Simulation summary

| Crystal | Space group | Case | Method | Remark | Result | experiment |
|---|---|---|---|---|---|---|
| Cd₄AuZr | P6/mmm, hexagonal | - | SCAN+rVV10 | - | electronic density of states near the Fermi level (within about 0.2 eV) 0.440 states/eV per atom | - |
| W₃VN₄ | Amm2, orthorhombic | - | DFT (r2SCAN) | - | V/N 9.8 Å3/atom | - |
| In₄LaCa | Imm2, orthorhombic | uniaxial [100] strain of -3% | BEEF-vdW | - | computed band gap 0.00 eV | - |
| Sc3Te2Se | P-3m1 | - | DFT (r2SCAN) | - | lowest optical phonon frequency at Γ (imaginary shown as negative) 95.35 cm-1 | - |
| zincblende BP | - | - | PET-OMAD-S (machine-learned potential) | - | polycrystalline shear modulus in the Voigt-Reuss-Hill approximation 133.6 GPa; polycrystalline Young's modulus (Hill) 313.4 GPa; second-order elastic constant C11 300.2 GPa; second-order elastic constant C12 89.27 GPa; second-order elastic constant C44 156.6 GPa; ν_VRH 0.173 | shear modulus = 136 GPa, Young's modulus = 324 GPa, C11 = 315 GPa (zincblende), C12 = 83 GPa (single crystal, picosecond interferometry at room temperature), C44 = 190 GPa (single crystal, picosecond interferometry at room temperature), Poisson's ratio = 0.19 |
| Si3GeC6 | Cm | -0.75% biaxial strain in the (100) plane | DFT (r2SCAN) | - | V/N 10.0 Å3/atom | - |
| Zr₂ZnN | R3m, rhombohedral | - | PET-OMat-S (machine-learned potential) | - | V/N 16.5 Å3/atom | - |
| Rb₂O | R3̄m, rhombohedral | - | DFT (PBEsol) | - | ΔE relative to Fm3̄m 17.77 meV/atom | - |
| TiGeO₄ | I4̄m2, tetragonal | +2.4% (001) biaxial strain, out-of-plane dimension fixed | rev-vdW-DF2 | doubtful | electron band mass 1.06 mₑ | - |
| Hf2TaS3Te3 | P3m1 | - | rVV10 | - | V/N 25.6 Å3/atom | - |
| SnSi₃ | Pmmn, orthorhombic | in the GeSi₃ lattice | DFT (PBEsol) | without LO-TO splitting | highest-frequency Γ mode without LO–TO splitting 556 cm-1 | - |
| Na₄KRbH₆ | C2/m, monoclinic | - | DFT (r2SCAN) | - | electron band mass 0.67 mₑ | - |
| Al₂InSc₂N₅ | R3̄m, rhombohedral | - | DFT (PBEsol) | - | K_0 221 GPa | - |
| CaO₂ | Immm, orthorhombic | - | hybrid DFT (HSE06) | - | computed band gap 4.06 eV | - |
| B2 AlPd | Pm3̄m, cubic | sheared by +2.25% between the [110] and [001] axes | MEAM (force field) | without LO-TO splitting | highest-frequency Γ mode without LO–TO splitting 271 cm-1 | - |
| zincblende AlP | - | -2.4% (111) biaxial strain, out-of-plane dimension fixed | hybrid DFT (HSE06) | - | computed band gap 2.16 eV | unstrained AlP (F-43m): band gap = 2.45 eV (300 K) |
| ZnTlF₃ | Pm3̄m, cubic | - | hybrid DFT (HSE06) | - | computed band gap 5.07 eV | - |
| AlCr₂B | P6₃/mmc, hexagonal | - | hybrid DFT (HSE06) | without LO-TO splitting | highest-frequency Γ mode without LO–TO splitting 753 cm-1 | - |
| VW₂S₅Te | Cm, monoclinic | - | HSE06+D3(BJ) | - | highest spin magnetic moment among all atomic sites 1.041 Bohr magnetons | - |
| SnCuS₃ | R3̄, rhombohedral | uniaxial [0001] strain of -2.25% | DFT (LDA) | doubtful: it relaxed to a cell whose proportions differ from the given one's by over 8% | strain energy E_s 0.542 meV/atom; uniaxial stress (tension positive) -0.344 GPa | - |
| HgCs₂IBr₃ | Immm, orthorhombic | - | DFT (PBEsol) | - | formation energy per atom -1.31 eV/atom | - |
| AgPd3AuSn | P1 | - | DFT (PBEsol) | - | formation energy per atom -0.30 eV/atom | - |
| chalcostibite CuSbS₂ | Pnma, orthorhombic | (001)-plane biaxial strain: -1.5% | DFT (PBEsol) | - | lowest optical phonon frequency at Γ (imaginary shown as negative) 30.12 cm-1; lattice thermal conductivity at room temperature, averaged over x, y and z 3.347 W m⁻¹ K⁻¹; orientation-averaged phonon thermal conductivity at room temperature for isotopically pure material 3.359 W m⁻¹ K⁻¹ | unstrained CuSbS2 (Pnma): thermal conductivity = 1.5 W/(m K) (300 K) |
| AlMnMo | I4mm, tetragonal | - | hybrid DFT (HSE06) | - | formation energy per atom 0.36 eV/atom | - |